DFT results

1. V2AlO4 [I41/amd], -1.5% biaxial strain in the (001) plane: SevenNet-l3i5 (machine-learned potential) cell volume per atom 10.5 A^3/atom [lab value: unstrained V2AlO4 (Fd-3m): volume = 9.82 Å³/atom (diffraction)]
2. ZnMg2O3 [P63/mmc, #194]: r2SCAN cell volume per atom 11.1 A^3/atom
3. Ir3LaGe2 [P6/mmm, #191], -1.5% uniaxial strain along [1-100]: AM05 cell volume per atom 17.3 A^3/atom
4. AlInCu2O4 [P-3m1, #164], +2% biaxial strain in the (10-10) plane: r²SCAN+D3(BJ) cell volume per atom 11.9 A^3/atom
5. Pb2LiCsCl6 [P4/mmm, #123], at 6 GPa: PET-OMat-S (machine-learned potential) cell volume per atom 29.9 A^3/atom
6. TiPt2NiSi4 [Pm], +2% uniaxial strain along [010]: PET-OMat-S (machine-learned potential) cell volume per atom 14.8 A^3/atom
7. InPbRbP2 [P-4m2, #115]: PBE+D3 cell volume per atom 36.6 A^3/atom
8. Ti2CaBaO6 [Fm-3m, #225], -1.5% biaxial strain in the (111) plane: r²SCAN+SOC cell volume per atom 11.9 A^3/atom
9. Tl2Pb2CuO6 [I4/mmm], at 7.5 GPa: PET-MAD-S 1.6 (machine-learned potential) cell volume per atom 13.9 A^3/atom
10. ZrHfGe2O8 [I-4, #82], -3% biaxial strain in the (001) plane: MACE-MPA-0 (machine-learned potential) cell volume per atom 10.4 A^3/atom
11. Al2GaSb3 [Imm2, #44]: optB88-vdW cell volume per atom 30.4 A^3/atom
12. Sr6CN2Te [P4/mmm, #123], at 6 GPa: PBEsol cell volume per atom 22.9 A^3/atom